Simulation summary

Compound & Space group & Case & Theory & Calculated electronic band gap [eV] & experiment \\
\hline
monoclinic Cd₃SSeTe & Cm & - & DFT-HSE06 & 1.30 & - \\
hexagonal Na3Sb & P63/mmc & (0001) surface, 18.9 Å film & DFT-PBEsol & 0.54 & bulk Na3Sb (α, P63/mmc): band gap 1.1 eV \\
monoclinic ordered In₀.₂₅Ga₀.₇₅P & Cm & - & GW (G₀W₀@PBE) & 1.67 & - \\
monoclinic ordered Mg₀.₂Zn₀.₈O & C2/m & (100) surface, film 13.0 angstroms in thickness & HSEsol & 1.12 & Mg0.2Zn0.8O (alloy, wurtzite, P63mc): optical gap 3.75 eV (film, 300 K, nominal composition, Mg fraction 0.1725 by EDX, Tauc plot of absorption) \\
hexagonal yttria & P3̄m1 & (112̄0) surface, film 5.5 angstroms in thickness & DFT-PBEsol & 2.21 & bulk Y2O3 (cubic, Ia-3): band gap 5.6 eV \\
hexagonal Ti₂NCl & P6̄m2 & (112̄0) surface, film 7.5 angstroms in thickness & DFT-PBE & 0.00 & - \\
orthorhombic ordered Ge₀.₅Si₀.₅O₂ & C222₁ & (110) surface, film 5.1 angstroms in thickness & DFT-HSE06 & 5.94 & - \\
trigonal In₃P₂Sb & P3m1 & (112̄0) surface, film 8.7 angstroms in thickness & DFT-HSE06 & 1.54 & - \\
ordered In₀.₅Ga₀.₅Sb & - & (112̄0)-cut slab, ~9 Å thick, outermost Sb replaced by P & DFT-PBEsol & 1.07 & - \\
orthorhombic cadmium metastannate & - & (001) surface, film 11.0 angstroms in thickness & DFT-PBE & 0.68 & bulk CdSnO3 (Pnma): band gap 3.0 eV (powder) \\
BaCd2P2 & P-3m1 & (11-20) surface, 4.5 Å film & HSE06@PBE & 1.66 & bulk BaCd2P2 (P-3m1): band gap 1.46 eV (powder, photoluminescence) \\
trigonal ScInGa₂O₆ & P3̄m1 & - & DFT-PBE & 2.18 & - \\
Co4AlGa3 & Im-3m & - & DFT-r2SCAN & 0.00 & - \\
orthorhombic Ga₃P₂As & Imm2 & (010) surface, film 11.8 angstroms in thickness & SCAN & 1.24 & - \\
monoclinic Ni₈Al₄Bi₃Sb & Cm & - & DFT (LDA) & 0.00 & - \\
monoclinic GeSi₂N₄ & P2₁/m & (010) surface, film 7.4 angstroms in thickness & optB88-vdW & 0.92 & - \\
marcasite-type ruthenium diarsenide & Pnnm & (100) surface, film 8.2 angstroms in thickness & DFT-r2SCAN & 0.00 & bulk RuAs2 (Pnnm): optical gap 0.8 eV (powder, 295 K, approximate, diffuse reflectance) \\
orthorhombic CsPbIClBr & Pmmm & - & HSE06@PBE & 1.82 & - \\
monoclinic aluminium chloride (AlCl₃) & C2/m & 2D sheet, 2 monolayers & HSE06@PBE & 6.88 & - \\
hexagonal Hf₃Zn₂CoGa₃ & P6̄ & - & DFT (LDA) & 0.00 & - \\
monoclinic Hf₂ZrS₄Te₂ & C2/m & 2D sheet, 1 ML & HSE06@PBE & 1.37 & - \\
WMoS3Se & Cm & sheet, 1 layer & HSE06@PBE & 2.21 & - \\
triclinic Ga₂Al₄P₂Sb₃As & P1 & - & DFT-HSE06 & 1.58 & - \\
zinc-blende cadmium selenide & F4̄3m & (110) surface, film 8.7 angstroms in thickness & DFT-HSE06 & 2.23 & bulk CdSe (sphalerite, F-43m): band gap 1.7 eV (300 K, direct) \\
D022 zirconium trialuminide & - & (100) surface, film 4.0 angstroms in thickness & DFT (LDA) & 0.00 & bulk ZrAl3 (tetragonal, I4/mmm): band gap 0 eV (a metal, no gap) \\
tetragonal ordered SrHf₀.₅Zr₀.₅O₃ & I4/m & - & HSE06@PBE & 5.67 & - \\
Ga6AsP3Sb2 & P1 & - & HSE06@PBE & 1.27 & - \\
orthorhombic ordered In₀.₇₅Al₀.₂₅Sb & Amm2 & - & DFT-PBEsol & 0.21 & - \\
Ti2SeS & Imm2 & - & DFT-r2SCAN & 0.00 & - \\
rhombohedral AuInSe₂ & R3m & 2D sheet, 3 monolayers & DFT (LDA) & 0.00 & - \\
CuPt-ordered GaAs₀.₅Sb₀.₅ & - & (112̄0) surface, film 6.3 angstroms in thickness & DFT-r2SCAN & 0.16 & bulk GaAs0.5Sb0.5 (alloy, F-43m): band gap 0.81 eV \\
TiPdSi2 & Pmn21 & (100) surface, 7.8 Å film & r²SCAN+rVV10 & 0.00 & - \\